MgPbSe₂ in P1̄, neutral fluorine interstitial (Fᵢ), 32-atom cell by r2SCAN -> maximum host-atom displacement 1.234 angstrom
HfPd₂Te₆ in P3̄m1, molybdenum replacing palladium (MoPd), 1 in 8 by rVV10 -> near-Fermi-level density of states (DOS, window half-width ≈ 0.4 eV) 0.508 states/eV per atom
SrMg₂AuGa(100) surface in I4mm, 8.9 Å film by TM -> vacuum work function 3.42 eV
SrAg₂GeS₄ in Pmn2₁ by HSE06 -> theoretical minimum vertical band gap 2.649 eV
UCuPO in P4/nmm by PBEsol+U -> near-Fermi-level density of states (DOS, window half-width ≈ 0.4 eV) 0.076 states/eV per atom, spin polarization ratio near the Fermi energy 49.22 %, largest atomic spin magnetic moment 1.692 μ_B; vs expt.: ordered moment 2.42 μB (for U, 2 K, neutron powder diffraction)
LiTlHgTe₂ in C2/m by PBEsol -> E_f -0.41 eV atom⁻¹
Pd4PtTe in C2/m by PBEsol -> average volume per atom 15.6 Å3/atom
VSnPtSe6 in Cm by r2SCAN+D3(BJ) -> average volume per atom 22.4 Å3/atom
Ti₃Ru₄Al, slab model of the (100) surface, about 9 Å thick ({110} on the underlying cubic axes), with Ir for the outermost Al by LDA -> near-Fermi-level density of states (DOS, window half-width ≈ 0.2 eV) 0.904 states/eV per atom
stannite-type CZGSe, manganese replacing zinc (MnZn), 1 in 4 by r2SCAN+rVV10 -> substitutional energy -0.20 eV
FeAlF₆ in P3̄1c, neutral aluminum on the iron site (AlFe), 48-atom cell by LDA -> theoretical maximum bandgap in the neighbourhood of the Fermi energy 2.007 eV, theoretical highest occupied to lowest unoccupied eigenvalue gap 2.007 eV
HfZrCN(112̄0) surface in P3m1, 8.0 Å film by r2SCAN+SOC (remark: doubtful: it includes the strain energy of another functional's geometry) -> γ_surf 2.96 J m⁻²
Cd₃SnTe₄ in I4̄2m, neutral cadmium on the tin site (CdSn), 32-atom cell, from the pure elements by r2SCAN -> energy of formation -1.30 eV
Al₄NP₂Sb in Pmm2 by r2SCAN -> theoretical bandgap energy 0.00 eV
Sr₃Ca₅LuAs₆ in C2/m, close pair by HSE06 -> theoretical maximum bandgap in the neighbourhood of the Fermi energy 1.919 eV
MnCoNi₂(100) surface in I4/mmm, 6.9 Å film by PBEsol -> near-Fermi-level density of states (DOS, window half-width ≈ 0.2 eV) 1.459 states/eV per atom, spin polarization ratio near the Fermi energy -18.12 %, largest atomic spin magnetic moment 3.668 μ_B
Na2LiPSe4 in I-4, (100) surface, 7.1 Å film by HSE06 -> ionization potential (IP) 6.37 eV
Sc₈Ru₂Al in Cm, tungsten replacing scandium (WSc) (5-fold site), 1 in 24 by PBEsol -> substitutional energy 1.82 eV
Ta₂Pt₂Se₅Te₃ in P3m1, neutral lithium interstitial (Liᵢ), 36-atom cell by rev-vdW-DF2 -> near-Fermi-level density of states (DOS, window half-width ≈ 0.4 eV) 0.403 states/eV per atom
Pd₇SnP₂ in Fmmm, zinc replacing palladium (ZnPd) (12-fold site), 1 in 21 by r2SCAN -> substitutional energy 1.03 eV
β-yttrium pyrosilicate, rhodium replacing yttrium (RhY), 1 in 6 by evGW0@r2SCAN -> theoretical maximum bandgap in the neighbourhood of the Fermi energy 5.304 eV, theoretical highest occupied to lowest unoccupied eigenvalue gap 5.304 eV
Co4GaAl3 in Pmmm by PBEsol -> average volume per atom 11.3 Å3/atom
TaW₃S₇Te in P1, neutral sulfur vacancy (VS) (site 4 of 7), 24-atom cell by r2SCAN+D3(BJ) -> near-Fermi-level density of states (DOS, window half-width ≈ 0.4 eV) 0.165 states/eV per atom
Pt₂S₂SeTe in Cm, neutral selenium vacancy (VSe) (site 1 of 2), 36-atom cell by vdW-DF2 -> near-Fermi-level density of states (DOS, window half-width ≈ 0.4 eV) 0.264 states/eV per atom
In₂GaP₂Sb(010) surface in Cm, 8.4 Å film by HSE12s -> theoretical minimum vertical band gap 1.737 eV
AlInGa₂P₃Sb in Pm by PBEsol -> E_f -0.28 eV atom⁻¹
In8Sn in I4/mmm by PET-OMAD-S (machine-learned potential) (remark: doubtful: it relaxed to a cell whose proportions differ from the given one's by over 8%) -> bulk modulus K 42 GPa
PtZn₇ in Fm3̄m, gold replacing platinum (AuPt), 1 in 4 by r2SCAN (remark: doubtful) -> substitutional energy 1.20 eV
Li2TeI6 in R-3, sheet, 2 layers by HSE06+D3 (remark: doubtful) -> electron effective mass 1.51 m_e
VMo2 in C2/m by PBEsol+DMFT -> maximum PM-phase persistent d-shell moment 0.168 μ_B, max. instantaneous d moment 1.835 μ_B, mass enhancement m*/m 1.159
Pt₃Al₂(101̄0) surface in P6₃/mmc, 9.3 Å film by HSE06 -> theoretical bandgap energy 0.00 eV
Ti₄N₃ in Cmmm, neutral interstitial titanium (Tiᵢ), 28-atom cell by r2SCAN -> maximum host-atom displacement 0.513 angstrom